Calculated properties

According to LDA, ordered Hf0.5Ti0.5Si (Cmmm) has a volume per atom of 15 Å3/atom.
According to PBE+U, BaMn4O8 (I4/m) has a maximum site-projected spin moment of 3.680 μ_B.
According to PBEsol, CrP (Fm-3m) (remark: doubtful) has a density of electronic states g(E) within roughly 0.2 eV on either side of the Fermi level of 0.746 states/eV per atom and a Fermi velocity averaged over the Fermi surface of 4.066 10⁵ m/s.
At the r2SCAN level, TaNbN2 (P3m1) shows a heat of formation of -0.9 eV atom⁻¹.
At the r2SCAN level, Al2 N1 P1 (P-4m2) (on the lattice of Ga2NP) shows a shear modulus (VRH average) of 71.50 GPa, a polycrystalline Young's modulus (Hill) of 176.7 GPa, a C11 of 225.9 GPa, a C12 of 43.47 GPa and a C13 of 81.40 GPa.
At the r²SCAN+rVV10 level, InGa3S4 (P3m1) shows a heat of formation of -0.8 eV atom⁻¹.
At the r2SCAN level, ordered Si0.5Sn0.5 (Pm-3m) shows a volumetric mass density of 5.840 g/cm^3, a mean NN distance of 3.004 Å, a lattice constant a of 3.469 Å and a minimum distance from Sn to any other atom of 3.004 Å.
At the PBEsol level, ordered Ta0.5Nb0.5O2 (P-421m) shows a lattice constant a of 4.927 Å, a unit-cell parameter c of 5.771 Å, a volumetric mass density of 8.011 g/cm^3 and a mean NN distance of 2.010 Å.
According to SevenNet-0 (machine-learned potential), La1 O8 Ta2 Y1 (C2) (remark: without LO-TO splitting) has a highest optical phonon frequency at Γ of 776 cm^-1.
At the MACE-MPA-0 (machine-learned potential) level, ordered Cd0.2Mg0.8Se0.2Te0.8 (R-3m) (remark: without LO-TO splitting) shows a highest optical phonon frequency at Γ of 256 cm^-1.
According to rev-vdW-DF2, B1 Sb1 (P3m1) has a volume per atom of 18 Å3/atom.
At the SevenNet-0 (machine-learned potential) level, H1 Li1 Nb2 O6 (R3) shows a frequency of the lowest Γ-point optical mode (negative values denote imaginary frequencies) of -1618 cm^-1.
According to SevenNet-0 (machine-learned potential), a 2D slab of Br6 Mg2 Sn1 (-1.5% biaxial strain in its plane) has a total energy per atom referenced to zero strain of 2.164 meV atom⁻¹ and an average in-plane stress (tensile positive) of -0.500 N/m.
According to PET-OMat-S+D3(BJ) (machine-learned potential), ordered W0.25Mo0.75S2 (Imm2) (-1.5% biaxial strain in the (010) plane) has a volume per atom of 17 Å3/atom.
At the SevenNet-l3i5 (machine-learned potential) level, Th3Si2 (P4/mbm) (-2% biaxial strain in the (100) plane) shows a volume per atom of 25 Å3/atom. In the lab, unstrained Th3Si2 (P4/mbm) shows a volume of 25.50 Å³/atom (diffraction).
According to PBEsol, ordered FeS0.25Te0.75 (Pmm2) (-1% biaxial strain in the (100) plane) has a volume per atom of 20 Å3/atom.
According to PBEsol, VNbSiN (R3m) has a volume per atom of 12 Å3/atom.
At the MACE-MPA-0 (machine-learned potential) level, Co1 Fe1 Te2 (Imm2) shows a volume per atom of 18 Å3/atom.
At the LDA level, ZrMn2 Laves phase shows a net spin moment of 0.0 μB/atom.
According to PBE, Al2AsSb (R3m) has a computed smallest direct gap of 0.360 eV.
At the PBEsol level, Ga1 Th1 (Cmcm) (on the lattice of ThAl) shows a transverse elastic wave velocity in the polycrystal of 2.084 km s⁻¹ and a Debye temperature from elastic constants of 233.0 K.
At the rev-vdW-DF2 level, Cu1 La1 Pb1 (P63/mmc) (remark: doubtful) shows a density of electronic states g(E) within roughly 0.2 eV on either side of the Fermi level of 0.286 states/eV per atom.
According to PBEsol, ordered CdIn0.5Al1.5O4 (Cm) (+4.5% biaxial strain in the (001) plane, other dimensions held) has a computed smallest direct gap of 0.913 eV.
According to LDA, InGaAlSb3 (P3m1) (remark: doubtful) has a shear modulus (VRH average) of 25.52 GPa, a polycrystalline Young's modulus (Hill) of 65.79 GPa, a C11 of 86.91 GPa, a C12 of 40.18 GPa, a C13 of 27.74 GPa and a C33 of 103.2 GPa.